First-principles data

Ba4Fe2S4I5 (I4/m) by HSE06 => calculated least direct gap 2.47 eV, calculated band gap with spin-orbit coupling 2.41 eV
SrCu2TiS4 (I222) by HSE06 => calculated least direct gap 1.29 eV, calculated band gap with spin-orbit coupling 1.29 eV
ZnIn2Se4 (zinc indium selenide) (P3m1) by r2SCAN+rVV10 => calculated least direct gap 0.30 eV [measured: ZnIn2Se4 (alloy, I-42m): smallest direct gap 1.82 eV]
BaUSi2O8 (Cmcm) by HSE06 => calculated least direct gap 4.67 eV, calculated band gap with spin-orbit coupling 4.37 eV, calculated least direct gap with spin-orbit coupling 4.39 eV
TlPuHF6 (P1) by HSE06 => calculated least direct gap 3.09 eV
K6AlSb3 (P21/m) by r2SCAN+rVV10 => calculated least direct gap 0.89 eV, calculated band gap with spin-orbit coupling 0.78 eV
LiBC (P63/mmc) by HSE06 => calculated least direct gap 1.94 eV, calculated band gap with spin-orbit coupling 1.62 eV
Ba4AlNbO8 (Cmmm) by HSE06 => calculated least direct gap 4.16 eV, calculated band gap with spin-orbit coupling 4.13 eV
LuRhF6 (Fm-3m) by r²SCAN => calculated least direct gap 2.48 eV
CsK2TlBr4 (P2/m) by HSE06 => calculated least direct gap 4.71 eV, calculated band gap with spin-orbit coupling 4.34 eV, calculated least direct gap with spin-orbit coupling 4.45 eV
Na2UF6 (P321) by HSE06 => calculated least direct gap 3.49 eV
Na6NiF8 (Fm-3m) by r2SCAN+U => calculated least direct gap 5.45 eV
ScCr2VO6 (R3) by GW (G₀W₀@r2SCAN) => calculated least direct gap 1.74 eV, calculated band gap with spin-orbit coupling 1.74 eV, distance between the two spins' valence tops 1.12 eV, distance between the two spins' conduction bottoms 0.78 eV, quasiparticle weight at valence top 0.68, quasiparticle weight at conduction bottom 0.66
Pb3TeO4I2 (Amm2) by HSE06 => calculated least direct gap 2.98 eV, calculated band gap with spin-orbit coupling 2.15 eV, calculated least direct gap with spin-orbit coupling 2.51 eV
Na2HoYS4 (P2/m) by HSE06 (remark: 4f levels left out) => calculated least direct gap 3.24 eV
CH3KO4S (P21/c) by r2SCAN+rVV10 => calculated least direct gap 6.47 eV